With PBEsol, we obtain for Sr8BaLaZn2 in I4/mmm a speed of sound (longitudinal, polycrystalline) of 2.763 km/s, a polycrystalline shear wave velocity of 1.589 km/s and a Debye temperature derived from elastic moduli of 151.4 K.
Calculations on MnIr2 in Cmmm with PBEsol yield a speed of sound (longitudinal, polycrystalline) of 4.923 km/s, a polycrystalline shear wave velocity of 3.177 km/s and a Debye temperature derived from elastic moduli of 439.3 K.
With EAM (force field), we obtain for MgZrNi4 in F-43m a speed of sound (longitudinal, polycrystalline) of 5.628 km/s, a polycrystalline shear wave velocity of 2.875 km/s and a Debye temperature derived from elastic moduli of 398.9 K.
Calculations on ZnCd2HgS3Se in Pm with PBEsol yield a speed of sound (longitudinal, polycrystalline) of 3.894 km/s, a polycrystalline shear wave velocity of 1.832 km/s and a Debye temperature derived from elastic moduli of 212.3 K.
Calculations on BeZn3S4 in P-43m with PET-OMat-S (machine-learned potential) yield a speed of sound (longitudinal, polycrystalline) of 5.841 km/s, a polycrystalline shear wave velocity of 3.258 km/s and a Debye temperature derived from elastic moduli of 407.3 K.
With PBEsol, we obtain for Sr2Pd3 in Immm a speed of sound (longitudinal, polycrystalline) of 3.837 km/s, a polycrystalline shear wave velocity of 1.935 km/s and a Debye temperature derived from elastic moduli of 228.4 K.
Calculations on AlNbO4 in F-43m with PET-OMat-S (machine-learned potential) yield a speed of sound (longitudinal, polycrystalline) of 7.562 km/s, a polycrystalline shear wave velocity of 3.171 km/s and a Debye temperature derived from elastic moduli of 368.3 K.
Calculations on GaBP2 in Cm with PET-OMAD-S (machine-learned potential) yield a speed of sound (longitudinal, polycrystalline) of 7.426 km/s, a polycrystalline shear wave velocity of 4.385 km/s and a Debye temperature derived from elastic moduli of 581.1 K.
With PET-OMat-S (machine-learned potential), we obtain for half-Heusler TiPdGe a speed of sound (longitudinal, polycrystalline) of 5.415 km/s, a polycrystalline shear wave velocity of 2.791 km/s and a Debye temperature derived from elastic moduli of 357.4 K.
With r2SCAN, we obtain for Si2SeS3 in C2 a speed of sound (longitudinal, polycrystalline) of 4.530 km/s, a polycrystalline shear wave velocity of 2.750 km/s and a Debye temperature derived from elastic moduli of 316.5 K.
Calculations on Mg2HgGe in Fm-3m with PBEsol yield a speed of sound (longitudinal, polycrystalline) of 3.489 km/s, a polycrystalline shear wave velocity of 1.616 km/s and a Debye temperature derived from elastic moduli of 200.5 K.
Calculations on ScAlSi in Cmcm with PBEsol yield a speed of sound (longitudinal, polycrystalline) of 7.814 km/s, a polycrystalline shear wave velocity of 4.707 km/s and a Debye temperature derived from elastic moduli of 603.9 K.
Calculations on TiNbMoCu in F-43m with SevenNet-l3i5 (machine-learned potential) yield a speed of sound (longitudinal, polycrystalline) of 4.777 km/s, a polycrystalline shear wave velocity of 1.506 km/s and a Debye temperature derived from elastic moduli of 204.5 K.
Calculations on ZrPd4Pt4 in Cm with PBEsol yield a speed of sound (longitudinal, polycrystalline) of 4.660 km/s, a polycrystalline shear wave velocity of 2.284 km/s and a Debye temperature derived from elastic moduli of 308.2 K.
Calculations on AlGa3P2Sb2 in C2 with PET-OMAD-S+D3(BJ) (machine-learned potential) yield a speed of sound (longitudinal, polycrystalline) of 4.903 km/s, a polycrystalline shear wave velocity of 2.750 km/s and a Debye temperature derived from elastic moduli of 319.6 K.
With PET-OMat-S (machine-learned potential), we obtain for VAu7 in Fm-3m a speed of sound (longitudinal, polycrystalline) of 3.026 km/s, a polycrystalline shear wave velocity of 0.986 km/s and a Debye temperature derived from elastic moduli of 128.1 K.
Calculations on InAl6P7 in Imm2 with PBEsol yield a speed of sound (longitudinal, polycrystalline) of 7.144 km/s, a polycrystalline shear wave velocity of 3.956 km/s and a Debye temperature derived from elastic moduli of 475.0 K.
With PET-OMat-S (machine-learned potential), we obtain for ScNiCoIn in F-43m a speed of sound (longitudinal, polycrystalline) of 5.003 km/s, a polycrystalline shear wave velocity of 2.708 km/s and a Debye temperature derived from elastic moduli of 362.2 K.
As measured, GaN (P63mc) has a transverse speed of sound of 4.444 km/s (single crystal, average of measured single-crystal elastic constants). As measured, GaN (wurtzite, P63mc) has a longitudinal speed of sound of 8 km/s and a Debye temperature of 600 K. Calculations on B1 GaN with PET-OMAD-S (machine-learned potential) yield a speed of sound (longitudinal, polycrystalline) of 7.827 km/s, a polycrystalline shear wave velocity of 4.573 km/s and a Debye temperature derived from elastic moduli of 715.2 K.
Calculations on ScTiCo4 in F-43m with PET-OMat-S (machine-learned potential) yield a speed of sound (longitudinal, polycrystalline) of 5.436 km/s, a polycrystalline shear wave velocity of 3.006 km/s and a Debye temperature derived from elastic moduli of 425.4 K.
Calculations on MnSb2 in Pnnm with PBEsol yield a speed of sound (longitudinal, polycrystalline) of 4.900 km/s, a polycrystalline shear wave velocity of 2.924 km/s and a Debye temperature derived from elastic moduli of 354.5 K.
With SevenNet-l3i5 (machine-learned potential), we obtain for Sn4SiGe5 in Imm2 a speed of sound (longitudinal, polycrystalline) of 3.950 km/s, a polycrystalline shear wave velocity of 1.830 km/s and a Debye temperature derived from elastic moduli of 203.2 K.
With PBEsol, we obtain for Zr3Ti3MnCo2Pd3 in Cmm2 (remark: doubtful: it relaxed to a cell whose proportions differ from the given one's by over 8%) a speed of sound (longitudinal, polycrystalline) of 5.262 km/s, a polycrystalline shear wave velocity of 2.357 km/s and a Debye temperature derived from elastic moduli of 319.8 K.
With PET-OMAD-S (machine-learned potential), we obtain for Na2LiRhH6 in Fm-3m a speed of sound (longitudinal, polycrystalline) of 5.434 km/s, a polycrystalline shear wave velocity of 3.391 km/s and a Debye temperature derived from elastic moduli of 527.4 K.